Computed values

We ran r²SCAN on KNiCuP2 (space group P4/nmm) and found that its shear modulus is 27 GPa and its Young's modulus is 66 GPa.
When UB2 (P6/mmm) is measured, the shear modulus is 130 GPa and the Young's modulus is 316.3 GPa (polycrystal, resonant ultrasound). We ran r²SCAN on uranium diboride (space group P6/mmm) and found that its shear modulus is 214 GPa and its Young's modulus is 476 GPa.
We ran r²SCAN on Mn$_{3}$Ru (space group Fm$\bar{3}$m) and found that its shear modulus is 49 GPa and its Young's modulus is 130 GPa.
When CrFeCoSi (space group F$\bar{4}$3m) is calculated with r²SCAN, the shear modulus is 95 GPa and the Young's modulus is 252 GPa.
When WOsGe (space group Pnma) is calculated with r²SCAN, the shear modulus is 94 GPa and the Young's modulus is 251 GPa.
We ran r²SCAN on TlAl$_{2}$PS$_{6}$ (space group I422) and found that its shear modulus is 10 GPa and its Young's modulus is 25 GPa.
When cubic ruthenium diselenide is calculated with r²SCAN, the shear modulus is 103 GPa and the Young's modulus is 252 GPa.
We ran r²SCAN on TiBe (space group Pm$\bar{3}$m) and found that its shear modulus is 83 GPa and its Young's modulus is 205 GPa.
When ReBeB (space group Pnma) is calculated with r²SCAN, the shear modulus is 201.2 GPa and the Young's modulus is 495 GPa.
We ran r²SCAN on Ca2SiO3(OH)2 (space group Pbca) and found that its shear modulus is 39 GPa and its Young's modulus is 100 GPa.
When cubic tricesium antimonide (space group Fm$\bar{3}$m) is calculated with r2SCAN+rVV10, the shear modulus is 6 GPa and the Young's modulus is 15 GPa.
We ran r2SCAN+rVV10 on Ba$_{2}$BeBiN (space group P2$_{1}$/m) (spin polarization neglected) and found that its shear modulus is 7.6 GPa and its Young's modulus is 20.5 GPa.
We ran r²SCAN on Ce$_{2}$Rh$_{3}$Si (space group R$\bar{3}$m) and found that its shear modulus is 48 GPa and its Young's modulus is 131 GPa.
When CsNbMo$_{2}$S$_{6}$ (space group Amm2) is calculated with r2SCAN+rVV10, the shear modulus is 19 GPa and the Young's modulus is 48 GPa.
When Cs$_{2}$BiF$_{6}$ (space group Fm$\bar{3}$m) is calculated with r²SCAN, the shear modulus is 5 GPa and the Young's modulus is 13 GPa.
When PrFe2Si2 (space group I4/mmm) is calculated with r²SCAN, the shear modulus is 69 GPa and the Young's modulus is 172 GPa.
We ran r2SCAN+rVV10 on CsSi$_{2}$O$_{3}$N (space group Imma) and found that its shear modulus is 53 GPa and its Young's modulus is 129 GPa.
When CoPa2O6 (space group P-3m1) is calculated with r2SCAN+U, the shear modulus is 66 GPa and the Young's modulus is 177 GPa.
We ran r2SCAN+rVV10 on K2PdC2 (space group P-3m1) and found that its shear modulus is 17 GPa and its Young's modulus is 44 GPa.
We ran r²SCAN on Dy$_{4}$Ir$_{7}$Sn$_{6}$ (space group I4mm) and found that its shear modulus is 49 GPa and its Young's modulus is 129 GPa.
In the lab, ZrAl3 (I4/mmm) shows a Young's modulus of 200 GPa (295 K, Berkovich nanoindentation). When tetragonal zirconium trialuminide is calculated with r²SCAN, the shear modulus is 91 GPa and the Young's modulus is 214 GPa.
When LuAuSi (space group P$\bar{6}$m2) is calculated with r²SCAN, the shear modulus is 43 GPa and the Young's modulus is 111 GPa.
When Ca2Ir2Si (space group Immm) is calculated with r²SCAN, the shear modulus is 44 GPa and the Young's modulus is 116 GPa.
We ran r²SCAN on Ti4VS5 (space group P-6m2) and found that its shear modulus is 102 GPa and its Young's modulus is 242 GPa.